DFT results

1. C₃Hf₃SnZr (space group No. 156), at 6 GPa: PET-OMAD-S (machine-learned potential) volume 16.3 Å³ per atom
2. gamma-germanium nitride, ε_[110] = -1%, uniaxial: DFT (PBE) volume 10.2 Å³ per atom
3. Sr₂ZrSnO₆ (strontium zirconium tin oxide) (space group No. 38): SevenNet-l3i5+D3(BJ) (machine-learned potential) volume 14.1 Å³ per atom
4. Ni2AsBi (space group P-6m2): DFT (PBEsol) volume 16.4 Å³ per atom
5. Ba₂ZrTiO₆ (barium zirconium titanium oxide) (space group No. 99), (110) in-plane biaxial strain of -1.5%: rigid-ion Morse (force field) volume 13.6 Å³ per atom
6. Sc₃TiN₄ (scandium titanium nitride) (space group No. 221): DFT (PBEsol) volume 10.6 Å³ per atom
7. RbAgS (rubidium silver sulfide) (space group No. 129): RPBE volume 28.6 Å³ per atom
8. GaAlSb₂ (gallium aluminum antimonide) (space group No. 12), (001) in-plane biaxial strain of +1%: DFT (PBE) volume 24.0 Å³ per atom
9. Li₃Ni₃AgO₈ (lithium nickel silver oxide) (space group No. 166): DFT (PBEsol) volume 9.3 Å³ per atom
10. CHf₂N₂Ti (space group No. 156), (11-20) in-plane biaxial strain of +1%: SevenNet-l3i5 (machine-learned potential) volume 11.5 Å³ per atom
11. LuS₇ScSi₂ (space group No. 5), at 8 GPa: r2SCAN meta-GGA volume 20.1 Å³ per atom
12. Ga₈Se₇Te (space group No. 156), ε_[11-20] = +1%, uniaxial: PET-OMat-S+D3(BJ) (machine-learned potential) volume 25.3 Å³ per atom
13. Ge3C (space group P-4m2): r2SCAN meta-GGA volume 16.9 Å³ per atom
14. SnSi2C3 (space group Cm): DFT (PBE) volume 12.3 Å³ per atom
15. PbSeSnTe (space group No. 123), ε_[110] = +1%, uniaxial: PET-OMat-S (machine-learned potential) volume 32.1 Å³ per atom
16. TiMoN2 (space group P-6m2), -1.5% biaxial strain in the (0001) plane: r2SCAN meta-GGA volume 9.7 Å³ per atom
17. AsClInSc (space group No. 160), at 2 GPa: r²SCAN+rVV10 volume 27.2 Å³ per atom
18. InSc3N4 (space group C2/m): PET-OMAD-S (machine-learned potential) volume 11.5 Å³ per atom
19. Al2GaP3 (space group Cm): DFT (PBEsol) volume 20.4 Å³ per atom
20. BiIn₃SeTe₅ (space group No. 8): r²SCAN+D3(BJ)-ATM volume 30.9 Å³ per atom
21. Mg₂S₃SeZn₂ (space group No. 1), ordered Cm structure with 50% unlike-atom pairs: PET-OMat-S (machine-learned potential) volume 22.5 Å³ per atom
22. Ga4Al2N3As3 (space group P3m1): r2SCAN meta-GGA volume 16.4 Å³ per atom
23. C15 Al₂Ca (space group No. 227): MACE-MPA-0 (machine-learned potential) volume 21.2 Å³ per atom [measured: volume = 21.49 Å³/atom (diffraction)]
24. AlNbZr₂H₆ (aluminum niobium zirconium hydride) (space group No. 38), at 1.5 GPa: rVV10 volume 10.2 Å³ per atom
25. LaAl₃C₃ (lanthanum aluminum carbide) (space group No. 194): SevenNet-0 (machine-learned potential) volume 13.4 Å³ per atom
26. FeCo₂Pd intermetallic (space group No. 187): EAM (force field) volume 12.3 Å³ per atom
27. cubic perovskite IrO₃Sr (space group No. 221): vdW-DF-C09 volume 12.3 Å³ per atom
28. Al₄C₂Sn (space group No. 160): PET-MAD-S 1.6 (machine-learned potential) volume 15.1 Å³ per atom
29. SrGeSe3 (space group R32): r2SCAN meta-GGA volume 27.9 Å³ per atom
30. BN (space group F-43m): DFT (PBEsol) volume 5.9 Å³ per atom [measured: volume = 5.91 Å³/atom (diffraction)]
31. NdO₆SrTaZn (space group No. 216): DFT (PBE) (remark: not the ground state) volume 13.0 Å³ per atom
32. BiIn3Se2Te4 (space group Imm2): revPBE volume 31.8 Å³ per atom